Simulation summary

| crystal | symmetry | case | expt. | functional | remark | result |
|---|---|---|---|---|---|---|
| WNb3S8 | Cm | - | - | r2SCAN+rVV10 | doubtful: the cell's symmetry or starting geometry may have kept it from a lower structure | near-Fermi-level density of states (DOS, window half-width ≈ 0.4 eV) 0.531 states/eV per atom |
| MgZr2In | P4/mmm | Zn substituting for In, 1 in 8 | - | r2SCAN+SOC | - | near-Fermi-level density of states (DOS, window half-width ≈ 0.4 eV) 0.783 states/eV per atom |
| GaRh6Sc5 | Immm | neutral point defect V_Sc (site 3 of 3), 24-atom cell, from the pure elements | - | vdW-DF3-opt1 | doubtful: it includes the strain energy of another functional's geometry | energy of formation 3.65 eV |
| L12 AgPt3 | - | point defect Ir_Pt, 1 in 24 | - | BEEF-vdW | doubtful: it includes the strain energy of another functional's geometry | energy of substitution 0.70 eV |
| GaV4Ta4Ge3 | P2/m | - | - | DFT-HSE06 | - | calculated bandgap 0.00 eV |
| TaCuGa2 | P4/mmm | Nb substituting for Ta, 1 in 8 | - | DFT-r2SCAN | - | energy of substitution -0.49 eV |
| Ga4YbMg | P-6m2 | (11-20) surface plane, 4.4 Å film | - | HSE12s | doubtful: the cells may differ in a second way, such as a distortion that only some of them made, so their differences needn't come from the stated change | work function Φ 3.88 eV |
| Pd2Cr2C | R-3m | (10-11) surface plane, 4.8 Å film | - | HSEsol | doubtful | work function Φ 4.53 eV |
| Al5ZnCo4 | P4/mmm | (110) surface plane, 6.0 Å film | - | BEEF-vdW | doubtful: it includes the strain energy of another functional's geometry | surface formation energy 1.84 J m-2 |
| AlBAs2 | R3m | neutral As-on-Al antisite (site 2 of 2), 72-atom cell | - | DFT-r2SCAN | - | average outward displacement of the defect's nearest neighbors 0.145 angstrom; displacement d_max of the most displaced host atom 0.404 angstrom |
| Al2Sc6N | Fm-3m | - | - | DFT-r2SCAN | - | unit-cell parameter a 8.867 angstrom |
| CaF2 | Fm-3m | Hf substituting for Ca, 1 in 8 | - | r2SCAN+D3(BJ)-ATM | - | energy of substitution 5.48 eV |
| WCl2Br2 | Immm | neutral point defect V_Br (site 1 of 2), 30-atom cell | - | B3LYP | doubtful | calculated largest gap near E_F 0.897 eV; total spin moment per cell 0.250 μB; maximum site-projected spin moment 0.037 μB |
| Ca2GeO4 | Fddd | - | - | DFT-PBEsol | - | formation enthalpy -2.63 eV/atom |
| ordered Hf0.5Zr0.5PtPd2 | P4/mmm | - | - | r2SCAN-L | - | near-Fermi-level density of states (DOS, window half-width ≈ 0.4 eV) 0.499 states/eV per atom |
| Ti8Nb | I4/mmm | - | - | r2SCAN+SOC | - | near-Fermi-level density of states (DOS, window half-width ≈ 0.2 eV) 1.513 states/eV per atom |
| ordered NiSe1.5S0.5 | C2/m | - | - | MS0 | - | near-Fermi-level density of states (DOS, window half-width ≈ 0.4 eV) 0.415 states/eV per atom |
| Ga3Ni4Ge | R3 | neutral point defect Ga_Ni (next to 6 Ga, 1 Ge and 6 Ni), 32-atom cell, from the pure elements | - | DFT-PBEsol | - | energy of formation 2.04 eV |
| ZnMoO4 | P2/c | - | band gap = 3.17 eV (powder, diffuse reflectance) | B3PW91 | - | calculated bandgap 4.02 eV |
| Ta2ZnO6 | Imm2 | - | - | DFT-PBEsol | - | bulk modulus B 185 GPa |
| In3Cu8Mg | P3m1 | point defect Pb_In (next to 12 Cu, 3 In and 1 Mg), 1 in 9 | - | DFT-r2SCAN | - | near-Fermi-level density of states (DOS, window half-width ≈ 0.4 eV) 0.235 states/eV per atom |
| K5H4F | Immm | (100) surface, 7.8 Å film | - | HISS | - | electron affinity (EA) 0.65 eV |
| Pd4Fe10CrV | Cmmm | - | - | DFT-r2SCAN | doubtful | net magnetic moment μ 1.37 μB per atom |
| GaZr3Hf3Sb2 | P-62m | (10-10) surface plane, 13.0 Å film | - | DFT-HSE06 | - | work function Φ 3.58 eV |